Calculated properties

When Bi$_{3}$SbTe$_{6}$ (space group No. 166) is calculated with r²SCAN+rVV10, the bulk modulus is 30 GPa.

When A15 Nb$_{3}$Te is calculated with r²SCAN+rVV10, the formation energy per atom is -0.26 eV/atom.

When Nd2CuO4-type La$_{2}$PdO$_{4}$(101) is calculated with r2SCAN meta-GGA, the surface energy σ is 1.00 J m⁻².

We ran r²SCAN+rVV10 on TlHgAs3S6 (space group P21/c) and found that its mean atomic volume is 24.9 Å³ per atom. In experiments on it, the volume is 24.63 Å³/atom (diffraction).

When CaLa3Te4 (space group Cmmm) is calculated with DFT-LDA, the total magnetic moment per atom is 0.00 μB per atom.

We ran r2SCAN meta-GGA on beryllium at an interstitial site in Zr$_{4}$InN$_{2}$ (space group No. 63) and found that its Be–host binding energy for a single guest atom is -2.56 eV, its ΔV$_{rel}$(Be_i) is 9.0 Å3 and its change in total magnetic moment of the cell on adding one Be atom is 0.00 μB.

When NaHf$_{2}$N$_{3}$ (space group No. 63) is calculated with r2SCAN meta-GGA, the total magnetic moment per atom is 0.00 μB per atom.

We ran r²SCAN+rVV10 on Pb15OsTe24 (space group P1) and found that its total magnetic moment per atom is 0.05 μB per atom.

When PbSi$_{23}$Se$_{48}$ (space group No. 5) is calculated with HSE06 hybrid DFT, the calculated band gap is 1.52 eV.

We ran r2SCAN meta-GGA on a neutral sulfur vacancy in Zn$_{3}$BeS$_{4}$ (space group No. 121) (S-rich) and found that its defect formation enthalpy ΔH$_{f}$ is 3.83 eV.

We ran DFT-LDA on Ti$_{4}$ZnGe$_{7}$(116) (space group No. 119) and found that its surface energy σ is 1.52 J m⁻².

When a neutral nitrogen vacancy in AcHf$_{4}$N$_{6}$ (space group No. 63) (N-rich) is calculated with r2SCAN meta-GGA, the defect formation enthalpy ΔH$_{f}$ is 3.99 eV.

We ran r²SCAN+U on a neutral oxygen vacancy in Na$_{2}$BaMnV$_{2}$O$_{8}$ (space group No. 147) (O-rich) and found that its defect formation enthalpy ΔH$_{f}$ is 5.22 eV.

We ran r2SCAN meta-GGA on Hf$_{3}$MoCu$_{2}$ (space group No. 65) and found that its mass per unit volume is 12.17 g/cm3, its energy above the convex hull of competing phases is 54 meV/atom, its cohesive energy is 5.53 eV/atom and its density of states at the Fermi energy is 0.73 per eV per atom.

When Ca$_{3}$Au$_{3}$In (space group No. 62) is calculated with r2SCAN meta-GGA, the bulk modulus is 57 GPa.

When SrMg$_{3}$Cd$_{8}$Zn$_{4}$Te$_{16}$ (space group No. 82) is calculated with HSEsol, the total magnetic moment per atom is 0.00 μB per atom.

When a neutral gold vacancy in BaAu$_{5}$ (space group No. 191) (Au-rich) is calculated with r2SCAN meta-GGA, the defect formation enthalpy ΔH$_{f}$ is 0.55 eV.

We ran r2SCAN meta-GGA on Ba$_{2}$V$_{3}$O$_{9}$(100) (space group No. 4) and found that its surface energy σ is 0.65 J m⁻².

When HfSiO4 (space group F-43m) is calculated with r2SCAN meta-GGA, the total magnetic moment per atom is 0.00 μB per atom.

When MgSO$_{3}$ (space group No. 148) is calculated with r²SCAN+U, scaled to measurement, the r²SCAN+U emission energy E$_{em}$ of Mn²⁺ is 1.88 eV.

We ran r2SCAN meta-GGA on Y$_{5}$Co$_{5}$Ga (space group No. 63) and found that its bulk modulus is 78 GPa.

When Ga on Ge's site in Be2SnGeP4 (space group I-4) is calculated with a hydrogen-like model (on r²SCAN's band mass) (remark: a hydrogen-like estimate), the acceptor level position above E$_{v}$ is 0.04 eV and the depth of the defect's deepest level from the nearer band edge is 0.04 eV.

When FeCo2Sn3 (space group Cmmm) is calculated with r2SCAN meta-GGA, the total magnetic moment per atom is 0.00 μB per atom.

When Na$_{2}$PdO$_{2}$ (space group No. 71) is calculated with GLLB-SC, the calculated minimum direct gap minus fundamental gap from GLLB-SC is 0.44 eV.